Simulation summary

HSE06+D3 predicts that SOF2 (Cm) has a total magnetic moment per atom of 0.0 μB/atom.

r²SCAN gives NaSbO2 (C2/c, monoclinic) a total magnetic moment per atom of 0.0 μB/atom.

r2SCAN, from the Fermi surface gives ScNiH3 (Cmcm, orthorhombic) an average unscreened plasma frequency of 3.95 eV.

r²SCAN gives ordered Hf0.5Ti0.5O2 (Pbcn, orthorhombic) a formation enthalpy of -3.5 eV/atom. As measured, HfTiO4 (orthorhombic alpha-PbO2 type, disordered, Pbcn) has a formation enthalpy of -2034 kJ/mol (powder, 298 K, oxide-melt solution calorimetry with tabulated oxide enthalpies).

r2SCAN+U gives Mo2O3 (P6322, hexagonal) a compression modulus of 182 GPa.

r²SCAN predicts that Na2Cd3SnO6 (P3112, trigonal) has a G of 53 GPa and a Young's modulus E of 137 GPa.

r2SCAN+rVV10 predicts that AlSi8As (R3m, rhombohedral) has a calculated VBM–CBM gap of 0.2 eV.

r²SCAN gives K7Pd6Se12I (R3m) a volume of 28 A^3/atom.

optB86b-vdW predicts that TlTe2 (P-3m1, trigonal) has a formation enthalpy of 0.0 eV/atom.

r²SCAN gives LiTiCoSi (F-43m) a compression modulus of 163 GPa.

r2SCAN+rVV10 gives CdSnAsP (I212121) a calculated density of 5.27 g/cm3, an energy relative to the most stable decomposition products of 4 meV/atom and a cohesive energy of the solid of 3.02 eV/atom.

r2SCAN+U predicts that NaBiFeTaO6 (R3) has a lowest optical phonon frequency ω_opt(Γ) of 96 1/cm.

r2SCAN+rVV10 gives SnS (R3m, rhombohedral) a formation enthalpy of -0.4 eV/atom. Measurements on SnS (Pnma) find a formation enthalpy of -100 kJ/mol (298 K).

r2SCAN+rVV10 predicts that the YBeSi2(001) surface (Cmcm, orthorhombic) has a work function φ of 4.0 eV.

r²SCAN gives CdGa2SiP4 (I-42m, tetragonal) a G of 50 GPa and a Young's modulus E of 126 GPa.

r2SCAN with the coupling to phonons predicts that Co2Be9Al (P-4m2, tetragonal) has an electronic specific heat coefficient γ calculated with r2SCAN of 8.57 mJ/(mol K²).

r2SCAN+U gives KFePtO4 (Pmc21, orthorhombic) a max. atomic moment of 3.97 μB, a μ_0M_s of 0.00 T and an energy by which FM order is favored over the best competing order of -11 meV per magnetic atom.

r²SCAN gives Ce3Be3Al2O12 (Ia-3d, cubic) a total magnetic moment per atom of 0.0 μB/atom.

r²SCAN predicts that SmY2Ta3O12 (C2/c) has an energy relative to the most stable decomposition products of 5 meV/atom.

r2SCAN+rVV10 gives Sr4Sn2Se9 (Pbam, orthorhombic) a total magnetic moment per atom of 0.0 μB/atom.

r²SCAN gives rock-salt GaAs a formation enthalpy of 0.0 eV/atom. As measured, GaAs (F-43m) has a formation enthalpy of -71 kJ/mol, or -0.368 eV/atom (298 K).

PBEsol gives the Pd2InSb(111) surface (P4/mmm, tetragonal) a work function φ of 4.5 eV.

r²SCAN gives Ti2Nb2C3N (R-3m, rhombohedral) a G of 203 GPa and a Young's modulus E of 495 GPa.

HSE06 gives KPt2S3 (R-3m, rhombohedral) a HSE06 conduction-band complexity factor of 3.5, a HSE06 conduction-band effective mass in the light-mass direction of 0.40 mₑ, an effective mass m* of electrons along the axis of largest mass from the HSE06 hybrid functional of 0.92 mₑ, a minimum same-k energy spacing from the lowest conduction band to the next near the conduction band minimum in HSE06 of 0.56 eV, an assured electron complexity factor (HSE06) of 3.5 and an assured electron density-of-states effective mass (HSE06) of 1.14 mₑ.